CrAl$_{3}$ (I4/mmm, tetragonal), -1% uniaxial strain along [001] by DFT-r2SCAN (remark: not the ground state; doubtful) -> mean atomic volume 14.6 Å^3/atom
Au$_{3}$Ag$_{2}$Zn (Cmmm, orthorhombic) by PET-MAD-S 1.6 (machine-learned potential) -> mean atomic volume 17.0 Å^3/atom
LiNbO3-type ZnSnO3 (R3c) by DFT-HSE06 -> mean atomic volume 11.3 Å^3/atom
MgLaNi$_{4}$ (F$\bar{4}$3m, cubic) by DFT-PBEsol -> mean atomic volume 14.5 Å^3/atom
Co$_{2}$Rh$_{3}$Al$_{3}$ (P4/mmm, tetragonal) by DFT-HSE06 -> mean atomic volume 13.1 Å^3/atom
Zr$_{2}$Co$_{2}$Li (Immm, orthorhombic), -2% uniaxial strain along [010] by DFT-PBEsol -> mean atomic volume 15.1 Å^3/atom
ZnCuSn$_{2}$O$_{6}$ (R3, rhombohedral) by DFT-r2SCAN -> mean atomic volume 11.2 Å^3/atom
wolframite nickel tungsten oxide, -1% biaxial strain in the (010) plane by DFT-PBEsol -> mean atomic volume 10.3 Å^3/atom; vs experimental value: unstrained NiWO4 (P2/c): volume = 10.65 Å³/atom (diffraction)
titanium(IV) carbide (P6$_{3}$/mmc, hexagonal), at 6 GPa by DFT-PBEsol -> mean atomic volume 10.3 Å^3/atom; vs experimental value: TiC (Fm-3m) at ambient pressure: volume = 10.13 Å³/atom (diffraction)
CrZn$_{3}$ (I4/mmm, tetragonal), spins alternating (100) planes by DFT-r2SCAN -> mean atomic volume 14.4 Å^3/atom
Ca$_{2}$Si$_{3}$O$_{8}$ (C2/m, monoclinic), +1% biaxial strain in the (001) plane by TM -> mean atomic volume 10.6 Å^3/atom
Sn$_{2}$GePb (I$\bar{4}$2d, tetragonal), +0.75% uniaxial strain along [001] by SevenNet-0 (machine-learned potential) -> mean atomic volume 35.7 Å^3/atom